With HSE06+D3(BJ), we obtain for GaTe [Fmm2] a calculated band gap of 0.93 eV. Measurements on GaTe (layered, C2/m) find a band gap of 1.8 eV (0 K).
Calculations on TiIr [Cmcm] with HISS yield a calculated band gap of 0.00 eV. In the lab, TiIr (phase not stated) shows a band gap of 0 eV (a metal, no gap).
With r2SCAN+rVV10, we obtain for Ba3Sc4O9 [R-3] a calculated band gap of 4.07 eV.
With HISS, we obtain for Li2RaSiS4 [I-42m] a calculated band gap of 4.24 eV.
Calculations on Rb3BAs2 [C2/c] (+1.8% shear strain between [001] and [010]) with DFT (PBEsol) yield a calculated band gap of 1.39 eV.
Calculations on Cu2SnTe3 [Imm2] (at 1.5 GPa) with HSE06 hybrid DFT (remark: doubtful) yield a calculated band gap of 0.29 eV.
With r2SCAN meta-GGA, we obtain for TaW [P4/nmm] a calculated band gap of 0.00 eV.
With HSE06 hybrid DFT, we obtain for Sn3Se2 [I4/mmm] a calculated band gap of 0.00 eV.
With HSE06 hybrid DFT, we obtain for fluorite-type PtSn2 (+2.4% biaxial strain in the (110) plane) a calculated band gap of 0.00 eV.
Calculations on MgYAg2Si2 [P-3m1] with HSE06 hybrid DFT yield a calculated band gap of 0.00 eV.
Calculations on ScCuIn [F-43m] with HSE12s yield a calculated band gap of 0.00 eV.
With HISS, we obtain for CuAgZn2 [Fm-3m] (on the lattice of PdAgZn2) a calculated band gap of 0.00 eV.
Calculations on Y2AlInBr8 [P-1] with evGW@r2SCAN yield a calculated band gap of 3.97 eV.
Calculations on Cd3Zn2Te5 [R3m] with PBEsol0 yield a calculated band gap of 2.11 eV. As measured, Zn0.40Cd0.60Te (alloy, F-43m) has a band gap of 1.84 eV (film, 4.5 K, exciton photoluminescence plus binding energy).
With DFT-LDA, we obtain for ZrZn [Pnma] a calculated band gap of 0.00 eV.
With r2SCAN meta-GGA, we obtain for CaLa2AuAl3Ge2 [Amm2] a calculated band gap of 0.00 eV.
Calculations on Ga3In2N4Sb [Cm] with HSE03 yield a calculated band gap of 0.00 eV.
With DSH, we obtain for NaYAs2O7 [C2] a calculated band gap of 8.13 eV.
With RS-DDH, we obtain for Cd5ZnS4Se2 [Pmm2] a calculated band gap of 2.10 eV.
Calculations on TiMoAl [P63/mmc] with HSE06 hybrid DFT yield a calculated band gap of 0.00 eV.
Calculations on kesterite-type Cu2ZnGeS4 (+3% biaxial strain in the (100) plane) with DD-PBE0+SOC yield a calculated band gap of 1.52 eV. In the lab, unstrained Cu2ZnGeS4 (I-4) shows a band gap of 2.11 eV (10 K, optical transmission).
Calculations on Ba2TiMnO6 [Fm-3m] with PBEsol+U (remark: not the ground state) yield a calculated band gap of 0.84 eV.
With HSE06 hybrid DFT, we obtain for Sn3C6Si [R3m] a calculated band gap of 0.00 eV.
Calculations on BaGeAs2O8 [C2/m] (-1% biaxial strain in the (001) plane) with HSE06 hybrid DFT yield a calculated band gap of 5.23 eV.
Calculations on TaGe2 [Fddd] with r2SCAN+rVV10 yield a calculated band gap of 0.00 eV. In experiments on TaGe2 (phase not stated), the band gap is 0 eV (metallic, no gap).
With OFR2, we obtain for InGa3Sb2As2 [Amm2] a calculated band gap of 0.00 eV.
Calculations on KNa2Au3P2 [R-3m] (+1.5% shear strain between [1-100] and [0001]) with AM05 yield a calculated band gap of 0.44 eV.
Calculations on FeSi-type MnSi (+0.75% biaxial strain in the (001) plane) with v2-sregTM yield a calculated band gap of 0.00 eV. When unstrained MnSi (P213) is measured, the band gap is 0 eV (a metal, no gap).
With HLE17, we obtain for Ca2MgPAs [Cmc21] a calculated band gap of 1.86 eV.
Calculations on CsBe4P2As [P4/mmm] with HSE06 hybrid DFT yield a calculated band gap of 1.05 eV.
With HSE06 hybrid DFT, we obtain for Ba3Ta2O8 [R-3m] a calculated band gap of 6.06 eV.
With HSEsol, we obtain for MgCdZnS3 [P3m1] (-1.2% biaxial strain in the (0001) plane) a calculated band gap of 2.70 eV.